DFT results

Task: estimate the r²SCAN result for Hg3As2 (space group Pn-3m).
Answer: electronic density of states near the Fermi level (within about 0.2 eV) 0.459 states/eV per atom

Task: estimate the PET-OMAD-S+D3(BJ) (machine-learned potential) result for elpasolite Cs2LiLuCl6.
Answer: volume per atom 25.7 Å³/atom

Q: What does PBEsol give for Ta3SiC4 (space group P-43m) ([001]–[110] shear strain: +0.75%)?
A: The electronic density of states near the Fermi level (within about 0.2 eV) is 0.544 states/eV per atom, the strain energy is 0.191 meV atom⁻¹ and the shear stress τ is 0.629 GPa.

Task: estimate the PET-OMat-S (machine-learned potential) result for Li2TaNbO6 (space group R3) (-3% uniaxial strain along [0001], other dimensions held).
Answer: strain energy 7.436 meV atom⁻¹ and axial stress under uniaxial loading (tensile positive) -7.370 GPa

Q: What does PBE give for TaVS5 (space group Pm)?
A: The net spin moment is 0.03 μB/atom.

Q: What does PBE+D3(BJ) give for ordered Sn0.25Si0.75C (space group Pmm2)?
A: The harmonic mean of the directional hole effective masses is 0.596 mₑ.

Task: estimate the PBEsol result for α-Si3N4 (-1.5% equibiaxial strain in (11-20)).
Answer: volume per atom 10.3 Å³/atom
As measured, unstrained Si3N4 (P31c) has a volume of 10.49 Å³/atom (diffraction).

Task: estimate the bond-order (force field) result for ordered Cd0.5Zn0.5Te (space group P3m1) (-1% equibiaxial strain in (0001)).
Answer: strain energy 1.049 meV atom⁻¹ and mean biaxial stress (tension positive) -0.649 GPa